Computed values

LiCr2O4 in #12 | DFT (r2SCAN) | ρ_calc 4.20 g cm⁻³ | E_coh 5.14 eV/atom | DOS(EF) 0.097 per eV per atom
HgIO3 in #12 | hybrid DFT (HSE06) | calculated minimum direct band gap 3.62 eV | ρ_calc 6.58 g cm⁻³ | energy relative to competing phases 73 meV atom⁻¹
Li5Fe3S6 in #8 | DFT (r2SCAN) | E_f -1.06 eV/atom
BaRuSi in #129 | DFT (r2SCAN) | largest atom-resolved magnetic moment 0.04 μB | saturation magnetization 0.01 T | abs(P(EF)) 12 %
FeNbO4 in #18 | r²SCAN+rVV10 | E_f -2.41 eV/atom
Mn4FePt5 in #47 | DFT (r2SCAN) | atomic volume 14.6 Å^3/atom
ScCrO3 in #161 | hybrid DFT (HSE06) | calculated minimum direct band gap 4.62 eV
defect chalcopyrite ZnGa2Se4 | DFT (PBE) | E_f -0.65 eV/atom
NaFe3O2N2 in #4 | DFT (r2SCAN) | ρ_calc 4.35 g cm⁻³ | energy relative to competing phases 102 meV atom⁻¹ | E_coh 4.66 eV/atom
LiSbO3 in #70 | hybrid DFT (HSE06) | atomic volume 11.8 Å^3/atom [experiment: LiSbO3 (Pnna): volume 10.78 Å³/atom (diffraction)]
VNi2 in #63 | DFT (r2SCAN) | largest atom-resolved magnetic moment 0.60 μB | saturation magnetization 0.00 T | abs(P(EF)) 0.0 % | min(E_non-FM) − EFM -10 meV per magnetic atom
K6Tl2Pb7 in #1 | DFT (r2SCAN) | net spin moment 0.00 μ_B/atom
KSn2IrS6 in #193, non-spin-polarized | DFT (PBE) | ρ_calc 3.87 g cm⁻³ | E_coh 3.97 eV/atom
KBi2O4 in #155 | r²SCAN+rVV10 | calculated band gap 1.32 eV
W9O25Cl4 in #2 | DFT (r2SCAN) | atomic volume 21.9 Å^3/atom
RbSnBSe3 in #8 | r²SCAN+rVV10 | atomic volume 31.3 Å^3/atom